Q: What does rVV10 give for a sheet of SnGeSe2 (Pmc21) (1 layer)?
A: The formation energy from the elements is -0.20 eV/atom.

Task: estimate the PBEsol result for GaTiO3 (#161).
Answer: formation energy from the elements -2.35 eV/atom

Task: estimate the PBEsol result for α-Si3N4 (#159) (remark: doubtful: it includes the strain energy of another functional's geometry).
Answer: formation energy from the elements -1.22 eV/atom
When Si3N4 (P31c) is measured, the formation enthalpy is -828.9 kJ/mol (α).

Q: What does PBE give for Au2O3 (#43) (remark: doubtful: it includes the strain energy of another functional's geometry)?
A: The formation energy from the elements is -0.04 eV/atom.
Measurements on it find a formation enthalpy of -13 kJ/mol (by differential scanning calorimetry).